compound	symmetry	system	lab value	functional	remark	formation energy [eV per atom]
bismuth iodide BiI	#194	-	BiI (C2/m): formation enthalpy = -13.33 kcal/mol, or -0.289 eV/atom (298 K)	PBE+D3(BJ)	-	0.3
B2 MgAg	-	-	formation enthalpy = -37.6 kJ/mol (B2)	SevenNet-l3i5 (machine-learned potential)	-	-0.2
Tb-Co-Sn compound Tb3Co6Sn5	#71	-	-	PBE	-	-0.3
CoGa3	P42/mnm	-	formation enthalpy = -117.6 kJ/mol (powder, 298 K, direct synthesis calorimetry)	PET-OMat-S (machine-learned potential)	-	-0.3
Pb2Zn2SeTe3	#160	-	-	PET-OMAD-S (machine-learned potential)	-	-0.3
CrTiCN	#47	-	-	PBEsol	-	-0.8
CoFePt3Ni3	P-4m2	-	-	RPBE	doubtful: it includes the strain energy of another functional's geometry	-0.1
vanadium tungsten carbide VWC	#156	-	-	SevenNet-l3i5 (machine-learned potential)	-	-0.3
niobium tungsten selenide NbWSe4	#164	-	-	SCAN	doubtful: it includes the strain energy of another functional's geometry	-0.7
GeSb2S4	#119	-	-	PBEsol	-	-0.2
marcasite FeTe2	-	-	formation enthalpy = -17.3 kcal/mol, or -0.25 eV/atom (ε, 298 K)	PBEsol	-	-0.3
Cu2PbNP	P4/mmm	-	-	PET-OMat-S (machine-learned potential)	-	0.5
Ca2ZrSnO6	I4/m	-	-	PBE	-	-2.7
Pb2HgS3	P-3m1	-	-	rSCAN	doubtful: it includes the strain energy of another functional's geometry	-0.5
calcium chromium iron oxide CaCrFeO4	#59	-	-	PBE+U	-	-2.5
ZrSi4C5	#156	-	-	PBEsol	-	-0.1
GeCP2H5I3	#38	-	-	r2SCAN	-	0.1
Ba3SrO2Br4	#8	-	-	MACE-MPA-0 (machine-learned potential)	-	-2.6
yttrium scandium nitride Y2Sc3N5	#12	-	-	MACE-MPA-0 (machine-learned potential)	-	-1.8
Na2ZnGeO4	#20	-	-	PBEsol	-	-1.8
niobium platinum selenide NbPtSe4	#10	-	-	rVV10	-	-0.4
NbSiC2	#156	-	-	PBEsol+SOC	doubtful: it includes the strain energy of another functional's geometry	0.1
polydymite (Ni3S4)	-	-	formation enthalpy = -301.11 kJ/mol (298 K)	PET-OMat-S (machine-learned potential)	-	-0.4
thulium manganese carbide Tm2MnC4	#72	-	-	PBE	-	-0.3
Er-Mn-Al compound ErMn4Al8	#139	-	-	PBE	-	-0.3
ZrOS	#216	-	-	PBE	-	-1.8
MoSi2C3	#156	-	-	PW91	doubtful: it includes the strain energy of another functional's geometry	0.0
palladium tantalum niobium sulfide PdTaNbS6	-	nanosheet	-	PBEsol	doubtful: it includes the strain energy of another functional's geometry	-0.9
In3Ga3Al2Sb8	P3m1	-	-	LDA	doubtful: it includes the strain energy of another functional's geometry	-0.1
barium titanium iron fluoride BaTi2FeF11	#87	-	-	PBE+U	-	-3.5
Y2Bi2AsCl	#156	-	-	r²SCAN+D3(BJ)	-	-0.8
La-Fe-Sn compound LaFe5Sn	#194	-	-	PBE	-	0.0